[PET-MAD-S 1.6 (machine-learned potential)] CdF2 (No. 136), -1.2% equibiaxial strain in (001): volume = 15.0 Å³ per atom [experiment: unstrained CdF2 (Fm-3m): volume 13.03 Å³/atom (diffraction)]
[PBE+D3(BJ)] AsCdClHg (No. 156): volume = 29.9 Å³ per atom
[DFT-PBEsol] CdGa4O8Zn (No. 216), 10 GPa: volume = 10.4 Å³ per atom
[DFT-PBEsol] Ta2Nb2VMoN6 (P-6): volume = 10.7 Å³ per atom